Simulation summary

| Compound | Symmetry | Case | observed | Method | Result |
|---|---|---|---|---|---|
| TiNbNi$_{2}$Cu$_{2}$ | P$\bar{3}$m1 | fixed TiNbNi$_{2}$Zn$_{2}$ cell | - | v2-sregTM | D(E) averaged from about 0.2 eV below to about 0.2 eV above E$_{F}$ 0.975 states/eV per atom |
| MnCo$_{4}$Ni | P2/m | - | - | vdW-DF-cx | D(E) averaged from about 0.2 eV below to about 0.2 eV above E$_{F}$ 1.129 states/eV per atom; spin polarization near the Fermi level -39.34 %; largest single-site spin moment (m$_{max}$) 2.875 Bohr magnetons |
| Pd$_{8}$AgAu | P2/m | - | - | optB86b-vdW | D(E) averaged from about 0.2 eV below to about 0.2 eV above E$_{F}$ 1.766 states/eV per atom |
| Ge3S5Te | P3m1 | - | - | TM | D(E) averaged from about 0.2 eV below to about 0.2 eV above E$_{F}$ 0.255 states/eV per atom |
| YbNiIn$_{2}$ | Cmcm | ε = -3% along [010], all other strain components zero | - | PBEsol | D(E) averaged from about 0.2 eV below to about 0.2 eV above E$_{F}$ 1.979 states/eV per atom; elastic strain energy 6.197 meV/atom; uniaxial stress (tension positive) -3.609 GPa |
| TaCr$_{2}$InB$_{4}$ | Pmmm | - | - | N12 | D(E) averaged from about 0.2 eV below to about 0.2 eV above E$_{F}$ 0.529 states/eV per atom |
| chrome carbide | Cmcm | +3% biaxial strain parallel to (001), zero out-of-plane strain | - | r2SCAN | D(E) averaged from about 0.2 eV below to about 0.2 eV above E$_{F}$ 0.754 states/eV per atom; elastic strain energy 34.31 meV/atom; average in-plane normal stress (+ tensile, − compressive) 19.39 GPa |
| tungsten phosphide | I4$_{1}$md | - | - | r2SCAN+SOC | D(E) averaged from about 0.2 eV below to about 0.2 eV above E$_{F}$ 0.503 states/eV per atom; Fermi-surface average of v$_{F}$ 4.889 10⁵ m/s |
| Ti$_{3}$NbSi$_{2}$ | Fmm2 | fixed ZrTi$_{3}$Si$_{2}$ cell | - | r2SCAN-L | D(E) averaged from about 0.2 eV below to about 0.2 eV above E$_{F}$ 0.619 states/eV per atom |
| Sn$_{2}$Cd$_{3}$STe$_{4}$ | C2/m | - | - | vdW-DF-C09 | D(E) averaged from about 0.2 eV below to about 0.2 eV above E$_{F}$ 0.159 states/eV per atom |
| tetragonal diiron boride | I4/mcm | - | ordered moment 1.9 μB (tetragonal CuAl2-type, for Fe) | LAK | D(E) averaged from about 0.2 eV below to about 0.2 eV above E$_{F}$ 0.439 states/eV per atom; spin polarization near the Fermi level -45.54 %; largest single-site spin moment (m$_{max}$) 2.578 Bohr magnetons |
| GdO$_{2}$ | P4$_{2}$/mnm | - | - | PBEsol+U | D(E) averaged from about 0.2 eV below to about 0.2 eV above E$_{F}$ 0.887 states/eV per atom; spin polarization near the Fermi level 99.98 %; largest single-site spin moment (m$_{max}$) 6.822 Bohr magnetons; energy relative to the C2/m phase 464.1 meV/atom |